With PBE0, we obtain for Cu4I3Br [P-43m, cubic] a calculated band-gap energy of 3.25 eV.
With GW (G₀W₀@PBE), we obtain for Ti2ZrHfO8 [P1, triclinic] a calculated band-gap energy of 4.56 eV.
With PBE, we obtain for a (110)-oriented surface of periclase (MgO) (t_film = 9.0 Å) a calculated band-gap energy of 2.03 eV. Experiment gives bulk MgO (magnesia, Fm-3m) a band gap of 7.8 eV.
Calculations on a sheet of HfNCl [Pmmn] (2 layers) with PBE yield a calculated band-gap energy of 2.22 eV. When bulk HfNCl (β, R-3m) is measured, the band gap is 3.5 eV (indirect, approximate).
Calculations on a free-standing 2D crystal of CdI2-type SnSe2 (4 ML) with PBEsol+D3(BJ) yield a calculated band-gap energy of 0.31 eV. As measured, bulk SnSe2 (trigonal, P-3m1) has a band gap of 0.97 eV.
Calculations on SnMg2O4 [Pbam, orthorhombic] with PBE yield a calculated band-gap energy of 3.02 eV.
With PBEsol, we obtain for the (001) Al5Co surface [P2/m, monoclinic] (t_film = 19.4 Å) a calculated band-gap energy of 0.00 eV.
Calculations on CdMgSe2 [R3m, rhombohedral] with HSE06@PBE yield a calculated band-gap energy of 2.14 eV.
With PBEsol, we obtain for the (010) NaBS2 surface [P2_1/c, monoclinic] (t_film = 8.2 Å) a calculated band-gap energy of 2.13 eV.
Calculations on a free-standing 2D crystal of orthorhombic GeS (2 ML) with PBE0@PBE yield a calculated band-gap energy of 2.63 eV. As measured, GeS (Pnma) has a band gap of 1.6 eV (nanostructure, 60 layers, absorption edge).
With HSE06, we obtain for the (100) CuLaOS surface [P4/nmm, tetragonal] (t_film = 7.9 Å) a calculated band-gap energy of 2.76 eV. When bulk CuLaOS (tetragonal, P4/nmm) is measured, the band gap is 3.14 eV (direct).
With HSE06, we obtain for the (11-20) Pb3S2Se surface [P-3m1, trigonal] (t_film = 4.2 Å) a calculated band-gap energy of 2.35 eV.